Simulation summary

tetragonal ZnAg2GeTe4 (I-42m) | BEEF-vdW | V/N 33 Å³ per atom
tetragonal WCaO4 | GLLB-SC | calculated direct gap E_g,dir 6.411 eV
orthorhombic FeZr2Hf4As2 (Amm2), uniaxially strained by -1% along [010] | DFT-PBEsol | V/N 18 Å³ per atom
tetragonal CdB2O4 (I4/m), using the MgB2O4 cell parameters | DFT-HSE06 | CBM effective mass 0.58 m₀
rhombohedral Al5NiCo2 (R-3m), under an applied pressure of 3 GPa | DFT-PBEsol | net magnetization 0.4 μ_B/atom
trigonal CrNb2Ta3C6 (P3m1) | DFT-PBEsol | V/N 11 Å³ per atom
tetragonal WC (P4/nmm) | MN15-L | calculated energy band gap 0.0 eV [expt.: WC (P-6m2): band gap 0 eV (a metal, no gap)]
monoclinic C31H19N3 (Cc), under an applied pressure of 3 GPa | HSE06+D3(BJ) | calculated energy band gap 2.9 eV
monoclinic AlGa2N3 (Cm), ordered, space group Cm, 44% unlike pairs | r2SCAN+rVV10 | calculated direct gap E_g,dir 2.998 eV [expt.: AlGa2N3 (alloy, P63mc): band gap 4.09 eV (film, photoluminescence peak)]
alpha-WB (I41/amd) | PET-OMat-S (machine-learned potential) | V/N 11 Å³ per atom [expt.: volume 10.27 Å³/atom (diffraction)]
orthorhombic CoSi2 (Pnnm) | N12 (remark: doubtful: it relaxed to a cell whose proportions differ from the given one's by over 8%) | V/N 12 Å³ per atom [expt.: CoSi2 (Fm-3m): volume 12.87 Å³/atom (diffraction)]
monoclinic InTlCl6 (C2), -2.4% biaxial strain parallel to (001) | mBEEF | calculated direct gap E_g,dir 3.107 eV
Cd4STe3 (R3m) | MACE-MPA-0 (machine-learned potential) | K_0 36 GPa
orthorhombic K3SbO4 (Imm2) | SCAN0 | calculated energy band gap 4.9 eV
orthorhombic Ga6Co5Os (Immm) | DFT-PBEsol | V/N 12 Å³ per atom
trigonal Na2AgCl3 (P-3m1) | AK13 | calculated energy band gap 5.1 eV